Calculated properties

compound; space group; functional; volume [A^3/atom]; measured
SrCa2Zn2Ga2 intermetallic; R-3m; PET-OMAD-S (machine-learned potential); 24.8; -
AuAlS2; C2/c; r²SCAN+SOC; 18.9; -
cobalt nickel telluride CoNiTe4; C2/m; DFT-PBEsol; 21.7; -
MnFePtAl3 intermetallic; I4/mmm; PET-OMat-S (machine-learned potential); 12.9; -
Nb6VPt; I4/mmm; PET-OMAD-S (machine-learned potential); 16.7; -
AsIn5P4; I-4; DFT-PBEsol; 25.8; -
Ga4BP5; R3m; DFT-r2SCAN; 18.5; -
calcium cadmium antimonide Ca2CdSb2; Pnma; DFT-r2SCAN; 30.0; volume 29.25 Å³/atom (120 K, diffraction)
cesium palladium bromide CsPdBr3; C2/m; DFT-PBEsol; 35.8; -
Y2GaAu; Amm2; DFT-HSE06; 24.0; -
Ta2Nb6Co intermetallic; Immm; PET-OMat-S (machine-learned potential); 17.5; -
Y2VIrRh2 intermetallic; C2/m; optPBE-vdW; 18.0; -